{"compound": "PtAg5", "space_group": "Cmmm", "method": "r²SCAN+SOC", "mean atomic volume [Å3/atom]": 16.8}
{"compound": "YGe3", "space_group": "Cmcm", "system": "+2% uniaxial strain along [010]", "method": "hybrid DFT (HSE06)", "calculated energy band gap [eV]": 0.00}
{"compound": "LaMgNi2Ga2", "space_group": "P-3m1", "system": "6 GPa", "method": "DFT-PBEsol", "remark": "without LO-TO splitting", "highest optical phonon frequency at Γ [cm^-1]": 328}
{"compound": "CoNiZnGe", "space_group": "I-4m2", "method": "hybrid DFT (HSE06)", "calculated energy band gap [eV]": 0.00}
{"compound": "NbIrAl2", "space_group": "P4/mmm", "method": "PET-OMAD-S (machine-learned potential)", "formation energy from the elements [eV atom⁻¹]": -0.58}
{"compound": "Nb2B", "space_group": "R3m", "method": "DFT (r2SCAN)", "minimum optical phonon frequency ω_min at the Γ point (imaginary modes negative) [cm^-1]": -88.12}
{"compound": "β-SrGeP2O8", "method": "MACE-MPA-0+D3(BJ) (machine-learned potential)", "mean atomic volume [Å3/atom]": 12.4, "lab value": "SrGeP2O8 (C2/c): volume 12.17 Å³/atom (293 K, diffraction)"}
{"compound": "BaSc2Zn2", "space_group": "Cmmm", "method": "HSE12s", "DOS within ~0.2 eV of EF [states/eV per atom]": 1.034}
{"compound": "AgCuIn2Te4", "space_group": "I-42m", "system": "-2% biaxial strain in the (001) plane", "method": "N12", "mean atomic volume [Å3/atom]": 31.1}
{"compound": "MgZnSeS", "space_group": "Pna21", "method": "DFT-PBEsol", "average high-frequency dielectric constant": 5.410, "mean long-wavelength refractive index": 2.326}
{"compound": "CaZn", "space_group": "Pm-3m", "method": "BLYP", "calculated energy band gap [eV]": 0.00}
{"compound": "ZrTiSnS6", "space_group": "P3m1", "system": "uniaxially strained by -1% along [11-20]", "method": "r²SCAN+D3(BJ)", "mean atomic volume [Å3/atom]": 21.5}
{"compound": "wurtzite CdSe", "space_group": "P63mc", "system": "+1.5% uniaxial strain along [11-20]", "method": "bond-order (force field)", "mean atomic volume [Å3/atom]": 27.7, "lab value": "unstrained CdSe (P63mc): volume 28.05 Å³/atom (diffraction)"}
{"compound": "rock-salt CaO", "system": "ε_biax = -3% in the (111) plane", "method": "DFT-PBEsol", "minimum optical phonon frequency ω_min at the Γ point (imaginary modes negative) [cm^-1]": 302.4}
{"compound": "Na2CdGeS4", "space_group": "I-42m", "method": "MACE-MPA-0 (machine-learned potential)", "mean atomic volume [Å3/atom]": 22.1}
{"compound": "TaZnBi", "space_group": "I4/mmm", "method": "DFT-PBEsol", "single-crystal elastic constant C33 [GPa]": 105.0, "single-crystal elastic constant C44 [GPa]": 40.89, "Poisson's ratio (Hill)": 0.322, "longitudinal wave speed cL in a polycrystal [km/s]": 3.317, "polycrystalline shear wave velocity [km/s]": 1.699, "Debye temperature ΘD from the average sound velocity [K]": 207.6}
{"compound": "Mg3Pd6Ag2Au", "space_group": "C2/m", "system": "ε_biax = -0.8% in the (001) plane", "method": "DFT (r2SCAN)", "longest Ag bond length in the first coordination shell [angstrom]": 2.959, "strain component in the direction normal to (001) [%]": 0.583}
{"compound": "GaAl4BAs6", "space_group": "Cm", "method": "GFN1-xTB (tight binding)", "K0 [GPa]": 73}
{"compound": "Tl2NaInF6", "space_group": "I4/m", "method": "hybrid DFT (HSE06)", "formation energy from the elements [eV atom⁻¹]": -2.40}
{"compound": "Lu2GaAl2N5", "space_group": "I-4m2", "method": "PET-OMAD-S+D3(BJ) (machine-learned potential)", "single-crystal elastic constant C44 [GPa]": 48.78, "Poisson's ratio (Hill)": 0.353, "longitudinal wave speed cL in a polycrystal [km/s]": 5.728, "polycrystalline shear wave velocity [km/s]": 2.733, "Debye temperature ΘD from the average sound velocity [K]": 393.9}
{"compound": "AuCuSn", "space_group": "I4/mmm", "method": "DFT (LDA)", "mean atomic volume [Å3/atom]": 17.3}
{"compound": "Ir2SnGeSe8", "space_group": "P-1", "method": "PET-OMat-S (machine-learned potential)", "remark": "doubtful: it includes the strain energy of another functional's geometry", "ΔE_mix vs. C2/m IrSnSe4 and C2/m IrGeSe4 [meV per atom]": 4.700}
{"compound": "Cd2Hg2ZnSe5", "space_group": "Cm", "system": "ε_biax = +1.5% in the (001) plane", "method": "r²SCAN+SOC", "calculated energy band gap [eV]": 0.27}
{"compound": "InB3Sb4", "space_group": "Cm", "method": "PET-OMat-S (machine-learned potential)", "remark": "without LO-TO splitting", "highest optical phonon frequency at Γ [cm^-1]": 545}
{"compound": "ordered PdIn0.5Al0.5", "space_group": "Fm-3m", "method": "DFT (r2SCAN)", "electron-phonon resistivity at 300 K [micro-ohm cm]": 9.7}
{"compound": "NaIn3P2Te2", "space_group": "P-4m2", "method": "PET-MAD-S 1.6 (machine-learned potential)", "minimum optical phonon frequency ω_min at the Γ point (imaginary modes negative) [cm^-1]": 30.85}
{"compound": "Na2AgAuSe2", "space_group": "P-6m2", "method": "WC", "mean atomic volume [Å3/atom]": 22.5}
{"compound": "Co2ZnSn", "space_group": "Fm-3m", "method": "hybrid DFT (HSE06)", "remark": "doubtful", "minimum optical phonon frequency ω_min at the Γ point (imaginary modes negative) [cm^-1]": 132.9}
{"compound": "FeRh2Sb", "space_group": "I4/mmm", "method": "hybrid DFT (HSE06)", "magnetic moment per atom [μB/atom]": 0.89, "lab value": "FeRh2Sb (phase not stated): saturation moment per atom 0.7 μB (77 K, in 7 kOe)"}
{"compound": "Ga2Te5", "space_group": "I4/m", "system": "uniaxially strained by +2.25% along [100]", "method": "DFT-PBEsol", "mean atomic volume [Å3/atom]": 30.5}
{"compound": "ZrAl2", "space_group": "P6/mmm", "system": "uniaxially strained by -1.5% along [1-100]", "method": "DFT-PBEsol", "DOS within ~0.2 eV of EF [states/eV per atom]": 0.387, "average electron speed at the Fermi level [10⁵ m/s]": 6.302, "E_strained − E_unstrained [meV per atom]": 2.191, "stress along the uniaxial loading direction (positive for tension) [GPa]": -2.794}
{"compound": "Ba2Lu2O5", "space_group": "P4/mmm", "method": "vdW-DF-cx", "calculated minimum vertical band gap [eV]": 1.989}